First-principles data

Os3O6BrCl5 (Fmm2)
functional: rev-vdW-DF2
remark: doubtful: it relaxed to a cell whose proportions differ from the given one's by over 8%
D(E) averaged from about 0.4 eV below to about 0.4 eV above E_F: 0.665 states/eV per atom
enthalpy of mixing ΔH_mix from the I4/mmm end members OsO2Cl2 and OsO2Br2: -0.324 meV per atom

tetragonal Ni5Sc4Ca (P4/mmm, tetragonal), (110) facet, thickness t = 9.0 Å
functional: MACE-MPA-0 (machine-learned potential)
surface energy γ: 0.98 J/m2

hexagonal GaFeU (P-62m, hexagonal)
functional: LDA
remark: doubtful
atomic volume: 15.2 Å³ per atom

tetragonal trinickel boride (I-42m, tetragonal)
functional: PBEsol
D(E) averaged from about 0.4 eV below to about 0.4 eV above E_F: 0.834 states/eV per atom

rhombohedral ZnCd4STe4 (R3m, rhombohedral)
functional: Stillinger-Weber (force field)
lowest zone-centre optic mode frequency (negative when imaginary): 31.41 1/cm

orthorhombic In6La5Sr (Immm, orthorhombic), (001) facet, thickness t = 8.3 Å
functional: r2SCAN+SOC
calculated E_gap: 0.00 eV

monoclinic SnZrS2Se2 (C2/m, monoclinic), Pt replacing Sn (Pt_Sn), 1/6 substitution
functional: rVV10
D(E) averaged from about 0.4 eV below to about 0.4 eV above E_F: 0.250 states/eV per atom

cubic Bi2SnHg (Fm-3m, cubic), (110) facet, thickness t = 8.1 Å
functional: HISS+SOC
remark: doubtful
D(E) averaged from about 0.2 eV below to about 0.2 eV above E_F: 0.499 states/eV per atom

cubic PdSr3Ba (Pm-3m, cubic), neutral vacant Pd site (Va_Pd), 35 atoms/cell
functional: r2SCAN-L
D(E) averaged from about 0.4 eV below to about 0.4 eV above E_F: 0.909 states/eV per atom

La2Rh4AgAs3 (C222), Pt substituting for Rh (site 2 of 3), 1 in 12
functional: v2-sregTM
D(E) averaged from about 0.4 eV below to about 0.4 eV above E_F: 0.591 states/eV per atom

CsO3Br (R3m), (11-20) surface, 9.7 Å film
functional: PBEsol+D3
ionization energy: 6.18 eV

monoclinic Ga7P3Sb4 (Cm, monoclinic), neutral P antisite on the Ga site (P_Ga) (site 4 of 7), 42-atom cell, μ_i = μ_i(pure element)
functional: SG4
remark: doubtful: it includes the strain energy of another functional's geometry
energy of formation: 1.70 eV

tetragonal AlGaCu2Te4 (I-42m, tetragonal), neutral Cu antisite on the Al site (Cu_Al), 32-atom cell, μ_i = μ_i(pure element)
functional: HSE06
remark: doubtful: it includes the strain energy of another functional's geometry
energy of formation: 1.85 eV

triclinic BiBaSe3 (P-1, triclinic), neutral Ba self-interstitial (Ba_i), 30 atoms/cell
functional: HSE06
calculated widest band gap in the vicinity of the Fermi level: 0.849 eV
calculated highest occupied to lowest unoccupied eigenvalue gap: 0.849 eV
lab value: undoped BiBaSe3 (orthorhombic BiBaSe3 type, P212121): band gap = 0.9 eV (powder, 300 K, diffuse reflectance)

orthorhombic dimolybdenum nitride (Pmmn, orthorhombic), neutral vacant Mo site (Va_Mo) (14-fold site), N-rich case, periodic cell with 24 atoms
functional: LDA
remark: doubtful: it includes the strain energy of another functional's geometry
energy of formation: 2.69 eV

orthorhombic AuMg2Sr (Cmcm, orthorhombic), La replacing Sr (La_Sr), 1/8 substitution
functional: SOGGA11
remark: doubtful: it includes the strain energy of another functional's geometry
substitution energy E_sub: -0.04 eV